PtSTe (P-6m2) by PBE+D3(BJ) → crystal density 9.592 g/cm³, mean nearest-neighbour distance 2.594 Å, unit-cell parameter a 3.589 Å, lattice parameter c 11.01 Å, average Pt-site bond length (6 nearest neighbors) 2.594 Å
half-Heusler NiYSb by DFT-LDA → crystal density 7.436 g/cm³, mean nearest-neighbour distance 2.693 Å, unit-cell parameter a 6.220 Å, average Y-site bond length (4 nearest neighbors) 2.693 Å [observed: a = 6.312 Å (diffraction)]
HfSi2N4 (R3m) by DFT (PBEsol) → crystal density 6.781 g/cm³, mean nearest-neighbour distance 1.871 Å, unit-cell parameter a 5.757 Å, lattice parameter c 14.88 Å, average Hf-site bond length (first coordination sphere) 2.082 Å
Ba2HfVS6 (P-3m1) by DFT (PBEsol) → crystal density 5.133 g/cm³, mean nearest-neighbour distance 2.584 Å, unit-cell parameter a 6.710 Å, lattice parameter c 5.778 Å, average Hf-site bond length (6 nearest neighbors) 2.502 Å
rock-salt LaSb (Fm-3m), +1% biaxial strain in the (001) plane by DFT (PBE) → crystal density 6.066 g/cm³, mean nearest-neighbour distance 3.265 Å, minimum first-shell distance around Sb 3.265 Å, maximum distance from Sb to its first-shell neighbors 3.306 Å, relative change in the (001) interplanar spacing -0.238 %
ZnGa4 (Ccce) by DFT (PBEsol) → crystal density 6.404 g/cm³, mean nearest-neighbour distance 2.593 Å, unit-cell parameter a 5.664 Å, unit cell dimension b 11.41 Å, lattice parameter c 5.526 Å, average Zn-site bond length (8 nearest neighbors) 2.616 Å
GaAlNAs (P3m1) by DFT (PBEsol) → crystal density 4.738 g/cm³, mean nearest-neighbour distance 2.072 Å, unit-cell parameter a 3.540 Å, lattice parameter c 11.99 Å, average Al-site bond length (first coordination sphere) 2.039 Å
MoWRh3Co3 intermetallic (P-4m2) by DFT (PBE) → crystal density 12.15 g/cm³, mean nearest-neighbour distance 2.620 Å, unit-cell parameter a 3.729 Å, lattice parameter c 7.522 Å, average Mo-site bond length (12 nearest neighbors) 2.667 Å